Calculated properties

crystal; space group; system; method; remark; calculated bandgap energy [eV]; measured
CuAgCdGeS2Te2; C2; -; HSE06 hybrid DFT; -; 0.71; -
V3Nb; P4/mmm, #123; lattice fixed to that of V3W; HSE06 hybrid DFT; -; 0.00; -
Sc4PdAg; Cmmm, #65; -; HISS+SOC; -; 0.00; -
YAg2Si2; Fmmm, #69; -; HSE06 hybrid DFT; -; 0.00; -
ordered InP0.4As0.6; Imm2, #44; -; HSE06 hybrid DFT; -; 0.76; InP0.4As0.6 (alloy, F-43m): band gap 0.79 eV (film, 77 K, photoluminescence)
CdI2-type HfSe2; -; -; HSE06+D3(BJ); -; 1.16; band gap 1.13 eV (CdI2 type, indirect, optical absorption)
NbTa4Mo; P3m1, #156; -; r2SCAN+rVV10; -; 0.00; -
TaSn; P6/mmm, #191; -; GGA-PBEsol; -; 0.00; -
Li2GeO3; Cmc21; on the lattice of Li2SiO3; mTASK; -; 6.31; unstrained Li2GeO3 (Cmc21): optical gap 6.0 eV
RbClF2; R-3m, #166; -; HSE06 hybrid DFT; -; 5.32; -
ordered MgS0.5Se0.5; I-42d, #122; -; GW (G0W0@r2SCAN); -; 4.82; -
MnAuNi; I4mm; -; BLYP; not the ground state; 0.00; -
SnH; R-3m; -; CAM-B3LYP; doubtful; 2.63; -
Ti4PtLi; P4/mmm, #123; -2.4% biaxial strain parallel to (110); HSE06 hybrid DFT; -; 0.00; -
Mg2PbSiSb4; I-4, #82; -1.6% biaxial strain parallel to (001); HSE06 hybrid DFT; -; 0.60; -
delta′-NbN; P63/mmc; +1.6% uniaxial strain along [0001], other dimensions held; HSE06 hybrid DFT; -; 0.00; unstrained NbN (Fm-3m): band gap 0 eV (a metal, no gap)